DFT results

Task: estimate the PET-OMat-S (machine-learned potential) result for InAl2PAs2 (I-4m2).
Answer: bulk modulus 64 GPa

Task: estimate the GGA-PBE result for Cd$_{2}$MgS$_{3}$ (cadmium magnesium sulfide) (Imm2).
Answer: calculated band gap 1.69 eV

Q: What does GGA-PBEsol give for IrCuAl (P3m1)?
A: The density is 11.69 g/cm³, the mean distance to the nearest neighbour is 2.539 Å, the lattice constant a is 2.758 Å, the lattice constant c is 6.097 Å and the mean distance from the Ir site to its 12 nearest neighbours is 2.682 Å.

Q: What does DFT-LDA give for Nb2MoN3 (P-6m2)?
A: The density of states within about 0.2 eV of the Fermi level is 0.363 states/eV per atom.

Q: What does MS2 give for TiNb$_{3}$H$_{8}$ (titanium niobium hydride) (Pm$\bar{3}$m)?
A: The volume is 7.6 Å³ per atom.

Task: estimate the LAK result for ordered Si$_{0.5}$Ge$_{0.5}$ (Pmma) (-0.5% biaxial strain in the (001) plane).
Answer: volume 22.0 Å³ per atom

Q: What does HSE give for LiPS$_{4}$Zn (I$\bar{4}$) (at 3 GPa)?
A: The calculated smallest direct gap is 4.094 eV.

Task: estimate the r²SCAN result for vacancy-ordered double perovskite Cs$_{2}$I$_{6}$Te (at 2 GPa).
Answer: volume 41.3 Å³ per atom

Task: estimate the GGA-PBE result for intermetallic CuAl$_{2}$ (Cmcm).
Answer: density of states within about 0.2 eV of the Fermi level 0.344 states/eV per atom

Task: estimate the r²SCAN result for ScAuGe (scandium gold germanide) (P6$_{3}$mc) (-1.5% biaxial strain in the (0001) plane).
Answer: energy relative to the unstrained cell 7.335 meV/atom and mean in-plane stress, positive in tension -4.346 GPa

Q: What does GGA-PBEsol give for fcc Ag?
A: The density of states within about 0.2 eV of the Fermi level is 0.263 states/eV per atom, the mean Fermi velocity is 14.19 10⁵ m/s, the Drude plasma energy (mean over directions) is 9.193 eV and the resistivity times mean free path, ρλ (mean over directions) is 8.369 10⁻¹⁶ Ω m².
As measured, it has a plasma energy of 9.2 eV (optical constants).

Q: What does DFT-LDA give for zinc-blende CdSe (at 2 GPa)?
A: The volume is 26.6 Å³ per atom.
In the lab, CdSe (P63mc) at ambient pressure shows a volume of 28.05 Å³/atom (diffraction).

Q: What does DFT-LDA give for intermetallic CsAu (Pm$\bar{3}$m) (+2.4% biaxial strain in the (110) plane)?
A: The calculated smallest direct gap is 1.377 eV.

Task: estimate the r²SCAN result for zinc-blende AlP (F-43m).
Answer: volume 20.6 Å³ per atom

Q: What does r²SCAN give for Au$_{2}$S (gold sulfide) (Pn$\bar{3}$m) (at 1 GPa)?
A: The volume is 24.2 Å³ per atom.
Experimentally, Au2S (Pn-3m) at ambient pressure has a volume of 21.09 Å³/atom (diffraction).

Q: What does GW (G₀W₀@PBE) give for ZnO (F-43m) (+3% biaxial strain in the (111) plane)?
A: The calculated smallest direct gap is 1.574 eV.
Measurements on unstrained ZnO (zinc blende, F-43m) find a band gap of 3.27 eV.

Q: What does r²SCAN give for SrRh$_{2}$P$_{2}$ (strontium rhodium phosphide) (I4/mmm)?
A: The resistivity times mean free path, ρλ (along c) is 17.05 10⁻¹⁶ Ω m².

Q: What does MACE-MPA-0 (machine-learned potential) give for half-Heusler HfPtGe (F-43m)?
A: The volume is 19.6 Å³ per atom.

Task: estimate the r²SCAN result for ε-ZrH2 (I4/mmm).
Answer: density of states within about 0.2 eV of the Fermi level 0.200 states/eV per atom, mean Fermi velocity 4.416 10⁵ m/s, Drude plasma energy (mean over directions) 3.756 eV, Drude plasma energy (in the basal plane) 3.724 eV, Drude plasma energy (along c) 3.818 eV and resistivity times mean free path, ρλ (mean over directions) 19.38 10⁻¹⁶ Ω m²

Task: estimate the GGA-PBE result for B1 CZr.
Answer: density of states within about 0.2 eV of the Fermi level 0.154 states/eV per atom, mean Fermi velocity 5.605 10⁵ m/s, Drude plasma energy (mean over directions) 3.128 eV and resistivity times mean free path, ρλ (mean over directions) 32.20 10⁻¹⁶ Ω m²

Task: estimate the PET-OMAD-S (machine-learned potential) result for Heusler TiCu2In (Fm-3m) (remark: without LO-TO splitting).
Answer: top optical phonon 214 cm⁻¹

Q: What does GGA-PBEsol give for cubic BaF$_{2}$ (-2% biaxial strain in the (111) plane) (remark: without LO-TO splitting)?
A: The top optical phonon is 257 cm⁻¹.
Measurements on unstrained BaF2 (fluorite, Fm-3m) find a highest zone-centre phonon of 240.9 cm⁻¹ (single crystal, 300 K, Raman spectroscopy).

Task: estimate the GGA-PBEsol result for Sr4SeO3 (Pm-3m) (remark: doubtful: the cell and its end members may not have kept one structure).
Answer: energy of mixing from SrO and SrSe in the Fm-3m structure 330.3 meV/atom

Task: estimate the GGA-PBEsol result for intermetallic Pt$_{2}$CuIn (P4/mmm).
Answer: density of states within about 0.2 eV of the Fermi level 0.268 states/eV per atom, mean Fermi velocity 6.200 10⁵ m/s, shear modulus (Hill average) 71.54 GPa, Young's modulus (Hill average) 191.6 GPa, elastic constant C11 268.4 GPa and elastic constant C12 161.0 GPa

Task: estimate the DFT-LDA result for delafossite CuGaO2 (R-3m).
Answer: volume 10.8 Å³ per atom
When it is measured, the volume is 11.32 Å³/atom (diffraction).

Q: What does SCAN give for MgZnO2 (P-4m2) (+2% biaxial strain in the (100) plane)?
A: The volume is 12.0 Å³ per atom.

Q: What does GW (G₀W₀@PBEsol) give for cubic SZn (-2.4% uniaxial strain along [111], other dimensions held)?
A: The calculated smallest direct gap is 3.383 eV.
In the lab, SZn (sphalerite, F-43m) shows a band gap of 3.8 eV (p-type).

Q: What does optB88-vdW give for rock-salt IRb?
A: The volume is 49.4 Å³ per atom.
As measured, it has a volume of 49.47 Å³/atom (diffraction).

Task: estimate the GGA-PBEsol result for ZrTi$_{2}$N$_{3}$ (zirconium titanium nitride) (P$\bar{3}$m1).
Answer: density of states within about 0.2 eV of the Fermi level 0.354 states/eV per atom, Drude plasma energy (mean over directions) 7.088 eV, Drude plasma energy (in the basal plane) 6.909 eV, Drude plasma energy (along c) 7.434 eV, resistivity times mean free path, ρλ (mean over directions) 7.425 10⁻¹⁶ Ω m² and resistivity times mean free path, ρλ (in the basal plane) 7.660 10⁻¹⁶ Ω m²

Q: What does DFT-LDA give for intermetallic YPd$_{2}$In (Fm$\bar{3}$m)?
A: The calculated band gap is 0.00 eV.

Q: What does r²SCAN give for NiAs-type PtSn (P6$_{3}$/mmc)?
A: The resistivity at 300 K is 7.6 μΩ cm.

Task: estimate the r²SCAN result for intermetallic NbVMo (I4mm).
Answer: elastic constant C13 147.8 GPa, elastic constant C33 319.8 GPa, elastic constant C44 5.53 GPa, Poisson's ratio (Hill average) 0.445, longitudinal speed of sound in a polycrystal 5.281 km/s and transverse speed of sound in a polycrystal 1.657 km/s
Measurements on NbVMo (alloy, Im-3m) find a Poisson's ratio of 0.375 (Hill average of constants from in-situ neutron diffraction).